DFT results

We ran SG4 on TaRu (P4/mmm) (+0.75% uniaxial strain along [001]) and found that its volume per atom is 16 Å^3/atom. When unstrained TaRu (P4/mmm) is measured, the volume is 15.37 Å³/atom (diffraction).

When InGaAl₅As₇ (R3m) is calculated with hybrid DFT (HSE06), the calculated energy gap is 1.5 eV.

When In₂SnS₅ (P1) is calculated with DFT (r2SCAN), the directionally averaged hole effective mass (harmonic mean) is 0.902 m₀.

When LiMgLa₂Ir₂Si₄ (C222) is calculated with PET-OMat-S (machine-learned potential), the lowest q = 0 optical phonon frequency ν_opt (minus sign if imaginary) is 87.54 1/cm.